Calculated properties

Ag2Ba2Se5Th in C2/m, (100) surface plane, 6.3 Å film by HSE06 → calculated minimum direct band gap 1.256 eV
Hf2TiSiC4 in P3m1, (11-20) surface, 6.8 Å film by vdW-DF3-opt1 → calculated minimum direct band gap 0.733 eV
Rb3CoH6 in Fm-3m, (110) surface, 6.0 Å film by HSE06 → calculated minimum direct band gap 2.670 eV
Br6GePb2 in P-31m, free-standing 2D crystal, 2 layers by HSE06 → calculated minimum direct band gap 3.241 eV, harmonic mean of the directional hole effective masses 2.610 m0
In4N5Sc in I4/m by SCAN+rVV10 → calculated minimum direct band gap 1.549 eV
PbCdBr2I2 in C2/m by HSE06+D3(BJ) → calculated minimum direct band gap 3.702 eV, harmonic mean of the directional hole effective masses 0.800 m0
Hg3MgSeTe3 in R3m, (11-20) surface plane, 9.1 Å film by HISS → calculated minimum direct band gap 1.893 eV
AlKS2 in C2/c by PBEsol → calculated minimum direct band gap 3.397 eV
AsPdY in Pnma, (100) surface plane, 3.5 Å film by HISS+SOC → calculated minimum direct band gap 0.467 eV
Cl2FRb in Cm, (010) surface plane, 6.9 Å film by HISS → calculated minimum direct band gap 5.038 eV
MgPb4Se5 in C2/m, (100) surface plane, 18.3 Å film by LDA → calculated minimum direct band gap 0.967 eV
MgO2Zn in P4/nmm by r2SCAN+rVV10 → calculated minimum direct band gap 3.843 eV; vs lab value: MgO2Zn (alloy, P63mc): band gap = 4.5 eV (film)